First-principles data

PBEsol gives V_Si^× (10-fold site) in CoNiSi4 [No. 166] (24-site supercell, all Δμ = 0 relative to the elemental phases) an E_f of 2.48 eV. PBE predicts that H_O in CoNiO2 [No. 166] (1 of 14 replaced) has a substitutional energy of 2.17 eV. LDA predicts that a (11-20)-oriented surface of NbW2CN2 [No. 187] (7.2-Å-thick slab) has a nearest-neighbor distance averaged over all atoms of 2.099 Å, a film thickness (nucleus to nucleus) of 5.669 Å and a closest atom–atom distance of 2.015 Å. r2SCAN gives ordered Hf0.5Zr0.5O2 [No. 119] a me* of 0.68 m0. LDA predicts that a (10-11)-oriented surface of BaCd2Sb2 [No. 164] (3.7-Å-thick slab) has an E_vac − E_VBM of 3.96 eV. PBE+D3 predicts that a two-dimensional crystal of hexagonal GaTe (1-layer slab) has a CBM depth below vacuum of 3.80 eV. PBE gives B_Si (next to 4 Si) in ordered Si0.5Sn0.5 [No. 119] (dopant: B, 16.7%) a DOS within ~0.4 eV of EF of 0.219 states/eV per atom. PBE predicts that V_Zr^× (site 2 of 2) in ordered ZrGe0.5Si0.5O4 [No. 82] (24-site supercell) has a calculated largest gap near EF of 3.217 eV and a calculated ε(lowest unoccupied) − ε(highest occupied) of 0.000 eV. PET-OMat-S (machine-learned potential) gives ZrHfGe2Si2 [C2] a cell volume per atom of 17.3 Å³/atom. RPBE gives Cs2AgInCl6 double perovskite [Fm-3m] a cell volume per atom of 32.1 Å³/atom. Experiment gives it a volume of 28.68 Å³/atom (213 K, diffraction). PBEsol gives ordered Li2HfMo0.5W0.5O6 [No. 5] a calculated E_gap of 2.78 eV. PBE+D3(BJ) gives I_Se (site 2 of 2) in epsilon-InSe (1 of 16 replaced) a lattice parameter a of 4.054 Å, a cell length c of 16.60 Å, a mean distance between the dopant and its 3 nearest neighbours of 3.019 Å and an atomic volume change ΔΩ/Ω0 of 1.784 %.